DFT results

Li₄O₆ in Cc, (010) surface plane, 2 O (out of 3 O) termination above 2 Li, 2 Li, 3 O, 2 O, O, 2 Li, 2 Li, O, 2 O, 3 O, 2 Li, 2 Li, 3 O and 2 O
functional: DFT-r2SCAN
E_vac − E_F: 5.19 eV

AlCr₃B₄ in Pmmm, (100) surface plane, AlB₄ termination above 3 Cr
functional: DFT-r2SCAN
E_vac − E_F: 4.85 eV

RuNiLaSi₂ in I4̄m2, (103) surface plane, Ru termination above Si
functional: DFT-r2SCAN
E_vac − E_F: 3.73 eV

fluorite-type CoSi2 in Fm-3m, (100) surface, ending in half a plane of Co over 2 Si
functional: DFT-r2SCAN
E_vac − E_F: 4.11 eV
expt.: CoSi2 (Fm-3m): work function = 4.77 eV (photoemission in ultrahigh vacuum)

Al₅Rh₂ in P6₃/mmc, (101̄0) surface plane, 2 Al termination above Al
functional: DFT-r2SCAN
E_vac − E_F: 4.09 eV

NiAs-type TiSe in P63/mmc, (0001) surface, ending in half a plane of Se over Ti
functional: DFT-r2SCAN
E_vac − E_F: 4.70 eV

Ni2In-type AlZr₂, (0001) surface plane, Zr termination above ZrAl
functional: DFT-r2SCAN
E_vac − E_F: 2.89 eV

Zr4Co2In4Sn in P2/m, (100) surface, ending in In over Zr
functional: DFT-r2SCAN
E_vac − E_F: 4.59 eV

CaAg4Sb2 in R-3m, (10-11) surface, ending in Sb over Ag
functional: DFT-r2SCAN
E_vac − E_F: 4.67 eV

quadruple perovskite Mn₇BiO₁₂ in Cm, (111̄) surface plane, 2 O termination above O and Bi
functional: DFT-r2SCAN
E_vac − E_F: 4.83 eV

CuNiY₂ in Amm2, (011) surface plane, a half layer of Y termination above Y and Ni
functional: DFT-r2SCAN
E_vac − E_F: 2.86 eV

Cr₂Sc₂Ba₃As₂O₅ in I4/mmm, (001) surface plane, As termination above 2 Cr
functional: DFT-r2SCAN
E_vac − E_F: 5.16 eV